DFT results

Co1 Ga1 Ru1 Zr1 (P4/nmm, tetragonal)
functional: PBEsol
remark: doubtful
maximum spin magnetic moment on a single atom: 0.259 μB

graţianite (MnBi2S4), ferromagnetic configuration
functional: PBEsol
maximum spin magnetic moment on a single atom: 4.059 μB

F6 In2 V1 (C2/m, monoclinic), AFM stacking of FM (110) layers
functional: PBE0
maximum spin magnetic moment on a single atom: 1.017 μB

Mn2 Ni3 Y1 (P6/mmm, hexagonal)
functional: PBE
maximum spin magnetic moment on a single atom: 3.340 μB

Al1 Cr2 In1 Se6 (Cm, monoclinic), ferromagnetic configuration
functional: LDA
maximum spin magnetic moment on a single atom: 2.795 μB

MgV2O4 (I41/amd)
functional: CAM-B3LYP
maximum spin magnetic moment on a single atom: 1.810 μB
experiment: ordered moment 0.7 μB (for V, neutron diffraction)

Cu2MnSiS3Se (Cm), on the lattice of Cu2CdSiS3Se
functional: HSE06
maximum spin magnetic moment on a single atom: 4.493 μB

C4H12Br4CuN2 (C2/c, monoclinic), P = 9 GPa
functional: r2SCAN+SOC
maximum spin magnetic moment on a single atom: 0.457 μB
maximum absolute site-resolved orbital moment m_orb: 0.007 μB

Mn6 S4 Se1 Te1 (Cm, monoclinic), uniaxial ε_[001] = +1.5%, ε_⊥ = 0
functional: r2SCAN
remark: not the ground state
maximum spin magnetic moment on a single atom: 4.541 μB

half-Heusler ErNiBi (F-43m, cubic)
functional: HISS
maximum spin magnetic moment on a single atom: 3.020 μB

Rb6Fe2O5 (Cm)
functional: r2SCAN
maximum spin magnetic moment on a single atom: 3.445 μB

Te2 V1 (P-6m2, hexagonal)
functional: mBEEF
maximum spin magnetic moment on a single atom: 1.383 μB

C1 N2 Ni1 (P6_3/mmc, hexagonal), using the PbCN2 cell parameters
functional: r2SCAN+rVV10
maximum spin magnetic moment on a single atom: 1.608 μB

SrFeCr2O8 (P-3m1), +1% uniaxial strain along [11-20]
functional: HSE12s
maximum spin magnetic moment on a single atom: 4.254 μB

Ag2FeCuBi2O8 (P-4)
functional: HSE06
maximum spin magnetic moment on a single atom: 3.278 μB

H6 Li1 Mn1 Tl2 (P-3m1, trigonal), P = 4 GPa
functional: HSE12s
maximum spin magnetic moment on a single atom: 1.764 μB